First-principles data

According to r2SCAN+rVV10+SOC, monoclinic Sn3S4Se2 (space group No. 8) has a mean atomic volume of 24.2 Å³ per atom.
According to r²SCAN, Mg3CdTe2S2 (space group Cmm2) has a mean atomic volume of 28.3 Å³ per atom.
According to HSE06, Al3RhGa2 (space group Immm) has a mean atomic volume of 16.1 Å³ per atom.
At the LDA level, InGa3N4 (space group P-4m2) shows a mean atomic volume of 12.3 Å³ per atom.
At the vdW-DF-cx level, Cs4HCl2Br (space group P2/m) shows a mean atomic volume of 40.2 Å³ per atom.
According to TM, tetragonal ordered CdSn0.5Ge0.5As2 (space group No. 82) has a mean atomic volume of 26.4 Å³ per atom.
According to MACE-MPA-0 (machine-learned potential), trigonal La3SbBi2 (space group No. 164) has a mean atomic volume of 36.6 Å³ per atom.
As measured, Rb2ZnO2 (P21/c) has a volume of 21.15 Å³/atom (diffraction). According to PBEsol, tetragonal Rb2ZnO2 (space group No. 139) has a mean atomic volume of 22.7 Å³ per atom.
At the PET-OMAD-S (machine-learned potential) level, monoclinic CaTlInCl4 (space group No. 8) shows a mean atomic volume of 29.1 Å³ per atom.
According to BEEF-vdW, CaZnGeH (space group P4/nmm) (remark: doubtful: it relaxed to a cell whose proportions differ from the given one's by over 8%) has a mean atomic volume of 17.6 Å³ per atom.
At the r2SCAN+SOC level, trigonal In2AlAsSb2 (space group No. 156) (biaxial ε∥ = -1%, (0001) plane) shows a mean atomic volume of 30.5 Å³ per atom.
At the PBEsol level, rhombohedral PbZnS2 (space group No. 166) shows a mean atomic volume of 20.3 Å³ per atom.